Computed values

Formula	Space group	Case	experiment	Method	Result
lithium gallate	I-42d	temperature: 300	LiGaO2 (Pna21): thermal conductivity = 17 W/(m K) (single crystal, 295 K, 3-omega)	Boltzmann equation in r2SCAN	mean lattice thermal conductivity in r2SCAN at 300 K 24.8 W/(m K); lattice thermal conductivity in its worst direction at 300 K by the Boltzmann equation in r2SCAN 21.09 W/(m K); ratio of the best direction's lattice thermal conductivity to the worst's at 300 K by the Boltzmann equation in r2SCAN 1.53; mean width of the phonons, as a share of their frequency, at 300 K by the Boltzmann equation in r2SCAN 0.80 %; share of the lattice thermal conductivity that is tunnelling between modes at 300 K by the Boltzmann equation in r2SCAN 1.00 %
CaHf3B8	P6/mmm	-	-	LDA	shear modulus 214 GPa; Young's modulus 488 GPa
CsHgSbTe3	Pmn21	-	-	r2SCAN	formation energy -0.49 eV per atom
Hf5O2S8	C2/m	-	-	r2SCAN+rVV10	volume 20.5 Å³ per atom
NiMnO2	R-3m	-	-	r2SCAN+U	bulk modulus 185 GPa
TaCoSi	F-43m	-	-	DD-r2SCANH with spin-orbit coupling	theoretical band gap 1.56 eV
CrRuB8	Fdd2	-	-	r2SCAN	largest atomic moment 0.74 μB; magnetisation 0.00 T; size of the spin polarisation at Fermi level 0.00 %
MgZrSb (001) surface	P4/nmm	-	-	r2SCAN	surface energy 0.61 J/m²